Q: What does DFT-HSE06 give for manganese(II) telluride (space group P63/mmc, #194)?
A: The theoretical band gap is 0.00 eV.
In the lab, MnTe (NiAs type, P63/mmc) shows a band gap of 1.27 eV.

Q: What does DFT-PBEsol give for Zr2NiCo3 (space group R-3m, #166)?
A: The theoretical band gap is 0.00 eV.

Q: What does GW (G0W0 from PBE) give for ordered CaZr0.5Ti0.5O3 (space group P4mm, #99)?
A: The theoretical band gap is 4.24 eV.

Q: What does HSE06@PBE give for MgZnGeO4 (space group Imma, #74) (uniaxially strained by +2% along [100])?
A: The theoretical band gap is 3.68 eV.

Task: estimate the DFT (LDA) result for In2Ga2AlSb5 (space group C222).
Answer: theoretical band gap 0.00 eV

Q: What does BLYP give for lithium zinc thiophosphate (space group I-4, #82)?
A: The theoretical band gap is 2.68 eV.
Experiment gives LiZnPS4 (I-4) a band gap of 3.38 eV (powder, optical gap).

Q: What does PBE0@PBE give for fluorite cadmium(II) fluoride (space group Fm-3m, #225) ((111) in-plane biaxial strain of -2%)?
A: The theoretical band gap is 5.76 eV.
Experimentally, unstrained CdF2 (Fm-3m) has a band gap of 8.0 eV (approximate value).

Q: What does MS2 give for Hf2TiC3 (space group P-3m1)?
A: The theoretical band gap is 0.00 eV.